[r2SCAN+rVV10] Mn1 Ru2 Sc2 Sn1 (P-3m1): D(E) averaged from about 0.2 eV below to about 0.2 eV above EF = 0.251 states/eV per atom, spin polarization near EF = -27.08 %, largest on-site spin moment = 3.723 Bohr magnetons
[DFT (r2SCAN)] Sr3Ti2ZrO9 (P-3m1), +1.2% biaxial strain in the (0001) plane (remark: without LO-TO splitting): highest phonon wavenumber at q = 0 (without LO–TO splitting) = 832 cm^-1
[DFT (r2SCAN)] Ag1 Al1 Ir1 Zr1 (F-43m) (remark: without LO-TO splitting): highest phonon wavenumber at q = 0 (without LO–TO splitting) = 242 cm^-1
[rev-vdW-DF2] Sc3GaN (Pm-3m): atomic volume = 16.6 Å3/atom
[HSE12] Ni1 Pt1 V6 (Pm-3): D(E) averaged from about 0.2 eV below to about 0.2 eV above EF = 0.792 states/eV per atom
[DFT (PBEsol)] monoclinic Ga2Se3, under biaxial strain of +1.6% in the (001) plane (remark: without LO-TO splitting): highest phonon wavenumber at q = 0 (without LO–TO splitting) = 275 cm^-1
[PBEsol0] Ga2 Ge3 Lu2 O14 Si1 (C2/m) (remark: doubtful: it includes the strain energy of another functional's geometry): mixing enthalpy with respect to R-3m Lu4SiGe3O14 and R-3m Ga4SiGe3O14 = -7.259 meV per atom
[rigid-ion Morse (force field)] MgTiO3 (C2/m) (remark: doubtful: it relaxed to a cell whose proportions differ from the given one's by over 8%): incompressibility = 99 GPa [experiment: MgTiO3 (R-3): bulk modulus 161 GPa (single crystal, high-pressure single-crystal X-ray diffraction)]
[DD-RSH-CAM] Rb2ZrCl2Br4 (C2/m), +1% uniaxial strain along [010]: calculated band gap = 5.71 eV
[hybrid DFT (HSE06)] Br4 Na2 Sr1 (C2/m): calculated band gap = 5.36 eV
[SevenNet-l3i5+D3(BJ) (machine-learned potential)] La3NOS2 (C2/m): atomic volume = 21.7 Å3/atom
[r2SCAN+SOC] Ge2 Mo5 V1 (P-4m2): calculated band gap = 0.00 eV
[hybrid DFT (HSE06)] L12 Pd3Ag, under biaxial strain of -1.5% in the (001) plane (remark: without LO-TO splitting): highest phonon wavenumber at q = 0 (without LO–TO splitting) = 215 cm^-1
[DFT (r2SCAN)] As1 B3 N2 (I-4m2), +0.75% uniaxial strain parallel to [110] (remark: without LO-TO splitting): highest phonon wavenumber at q = 0 (without LO–TO splitting) = 1004 cm^-1
[DFT (r2SCAN)] Cu3 O2 Tl1 (P2), at a pressure of 5 GPa (remark: without LO-TO splitting): highest phonon wavenumber at q = 0 (without LO–TO splitting) = 721 cm^-1
[DFT (r2SCAN)] GaAl3Sb4 (R3m): softest optical mode frequency at q = 0 (negative if unstable) = 41.73 cm^-1, mean phonon thermal conductivity κph at a temperature of 300 K = 39.61 W/m-K, 300 K lattice thermal conductivity (LTC) transverse to the c axis = 43.31 W/m-K, average lattice thermal conductivity of the isotopically pure crystal at 300 K = 40.61 W/m-K
[DFT (PBEsol)] Ba2 Cl2 La2 O1 S3 (Pm): average distance from the Ba site to its first coordination shell = 2.931 angstrom
[r2SCAN50] Ag2 Pb1 S4 Zn1 (I-4), under biaxial strain of -1% in the (001) plane: calculated band gap = 3.06 eV
[r2SCAN0] 1T-HfSe2, at a pressure of 2 GPa: calculated band gap = 1.74 eV [experiment: HfSe2 (CdI2-type layered hexagonal, P-3m1) at ambient pressure: band gap 1.22 eV (single crystal, 300 K, optical absorption)]
[DFT (r2SCAN)] Ir5 Rh1 Si4 (C2/m) (remark: without LO-TO splitting): highest phonon wavenumber at q = 0 (without LO–TO splitting) = 466 cm^-1
[hybrid DFT (HSE06)] LaAlSn2 (P-3m1) (remark: without LO-TO splitting): highest phonon wavenumber at q = 0 (without LO–TO splitting) = 254 cm^-1
[HSEsol+SOC] CrB-type NbB (Cmcm): atomic volume = 11.1 Å3/atom [experiment: volume 11.39 Å³/atom (diffraction)]
[PET-OMat-S+D3(BJ) (machine-learned potential)] In1 N3 Sc2 (I4/mmm), at a pressure of 5 GPa: mean phonon thermal conductivity κph at a temperature of 300 K = 19.98 W/m-K, 300 K lattice thermal conductivity (LTC) transverse to the c axis = 23.18 W/m-K, average lattice thermal conductivity of the isotopically pure crystal at 300 K = 20.01 W/m-K
[WC] Hf2 N1 (Pnnm) (remark: doubtful: it includes the strain energy of another functional's geometry): relative energy vs. the P-3m1 polymorph = -12.72 meV per atom